formula, space group, case, theory, remark, result, lab value
WMo₂S₆, -, two-dimensional crystal, HISS, -, calculated direct band gap 2.168 eV, -
Nb₂Mn₃Au, P6₃/mmc, -, r²SCAN, -, average volume per atom 14 A^3/atom, -
MgCd₄Zn₃S₈, P3m1, -, PBEsol, -, reciprocal of the direction-averaged inverse hole effective mass 0.462 m₀, -
Hf₂ZrTiSi₄, Pm, -, r²SCAN, -, formation energy from the elements -0.9 eV atom⁻¹, -
Sc₄Ag₂ZnAl, R3̄m, -, r²SCAN, -, calculated band-gap energy 0.0 eV, -
ScNi₅, P6/mmm, -, vdW-DF-C09, doubtful: the smearing may have much effect on the result, magnetization M 0.0 μB per atom, -
tricobalt nitride (Co₃N), P6₃22, (101̄0) plane strained biaxially by -0.8%, HSE06, -, calculated band-gap energy 0.0 eV, -
CS₁₄, R3̄m, at a pressure of 1 GPa, r²SCAN+rVV10, -, reciprocal of the direction-averaged inverse hole effective mass 2.403 m₀, -
Pb₃Zn₂Se₂Te₃, Imm2, -, PBEsol, -, formation energy from the elements -0.2 eV atom⁻¹, -
carbon ditelluride (CTe₂), Pbcn, (001) plane strained biaxially by +2.4%, HSE06+D3, -, calculated direct band gap 1.787 eV, -
Ag₃VTe₄, P4̄3m, -, LDA, -, calculated band-gap energy 0.3 eV, -
C₇H₈N₂O₂, P1̄, -, LDA, -, average volume per atom 9 A^3/atom, "volume = 10.10 Å³/atom (223 K, diffraction)"
C49 zirconium disilicide, -, at a pressure of 15 GPa, PBEsol, -, DOS within ~0.2 eV of E_F 0.185 states/eV per atom, -
magnesium orthostannate (Mg₂SnO₄), Cmc2₁, -, r²SCAN, -, electron effective mass 0.32 m₀, -
zircon-type ScVO4, I41/amd, -1.2% uniaxial strain along [001], PET-MAD-S 1.6 (machine-learned potential), -, E_strain 1.461 meV per atom; σ_uniaxial (tensile > 0) -3.267 GPa, -
HgMg₄Se₂Te₃, R3m, -0.8% [112̄0] uniaxial strain, HSE06, -, calculated band-gap energy 1.5 eV, -
Cu₂HgSnTe₄, I4̄2m, -, PBEsol, -, average volume per atom 30 A^3/atom, -
CoAgCu₃, R3m, (0001) plane strained biaxially by -3%, BEEF-vdW, -, magnetization M 0.3 μB per atom, -
C₁₀H₈Cl₂CuI₂N₂, P1̄, -, EV93, -, maximum local spin moment 0.541 μ_B, -
9R-zinc sulfide, -, -, HSE06, -, average volume per atom 20 A^3/atom, "ZnS (4-layer polytype, P63mc): volume = 19.81 Å³/atom (diffraction)"
Ag₃Zn, Pm3̄m, in the unit cell of Ag₃Hg, PBEsol, -, mean nearest-neighbour distance 2.922 angstrom; average Zn-site bond length (12 nearest neighbors) 2.922 angstrom, -
C14H4Br10, P-1, at 2 GPa, r²SCAN+D3(BJ), -, reciprocal of the direction-averaged inverse hole effective mass 1.993 m₀, -
RaCaScBiO₆, F4̄3m, -, r²SCAN, doubtful, reciprocal of the direction-averaged inverse hole effective mass 1.250 m₀, -
Co₅Pd₃, R3m, at a pressure of 5 GPa, r²SCAN, -, (V − V_0)/V_0 -2.490 %, -